DFT results

Calculations on AgF$_{14}$Fe$_4$ in C2/c, #15 with r2SCAN+U yield a mean atomic volume of 13.2 Å^3/atom. Calculations on the technetium manganese carbide TcMn2C in Cmcm with DFT (r2SCAN) yield a mean atomic volume of 10.9 Å^3/atom. With DFT (PBEsol), we obtain for AlCu in P2$_1$3, #198 a mean atomic volume of 13.3 Å^3/atom. In experiments on AlCu (C2/m), the volume is 14.03 Å³/atom (diffraction). With DFT (r2SCAN), we obtain for FO$_3$ScSn$_2$ in Cm, #8 a mean atomic volume of 17.2 Å^3/atom. With r2SCAN+rVV10, we obtain for FeGeTe$_3$ in Pmn2$_1$, #31 a mean atomic volume of 24.3 Å^3/atom. Calculations on AlMn$_6$Sb in P4/mmm, #123 with DFT (r2SCAN) yield a mean atomic volume of 15.3 Å^3/atom. Calculations on CoGeS$_4$ in P2/m, #10 with r2SCAN+rVV10 yield a mean atomic volume of 16.7 Å^3/atom. Calculations on spinel MgS$_4$Ti$_2$ in Fd-3m, #227 with DFT (r2SCAN) yield a mean atomic volume of 19.8 Å^3/atom. With DFT (r2SCAN), we obtain for BaOZn in Cmcm, #63 a mean atomic volume of 20.5 Å^3/atom. With r2SCAN+rVV10, we obtain for Co2Zn3Sb4 in P63/mmc a mean atomic volume of 19.5 Å^3/atom. Calculations on Cu$_3$GeO$_5$ in P6$_3$/mmc, #194 with DFT (r2SCAN) yield a mean atomic volume of 11.7 Å^3/atom. Calculations on AlCMoY in Pnma, #62 with DFT (r2SCAN) yield a mean atomic volume of 16.2 Å^3/atom. Calculations on CuN$_8$Ti$_4$Zn$_3$ in P1, #1 with DFT (r2SCAN) yield a mean atomic volume of 11.9 Å^3/atom. Calculations on Al$_4$F$_{22}$H$_8$N$_2$Rb$_3$Ta in P1, #1 with hybrid DFT (HSE06) yield a mean atomic volume of 12.6 Å^3/atom. Calculations on AsO$_4$W in C2/m, #12 with r2SCAN+rVV10 yield a mean atomic volume of 14.2 Å^3/atom. With r2SCAN+rVV10, we obtain for CoGa$_2$PtTe$_6$ in P2$_1$/m, #11 a mean atomic volume of 27.2 Å^3/atom.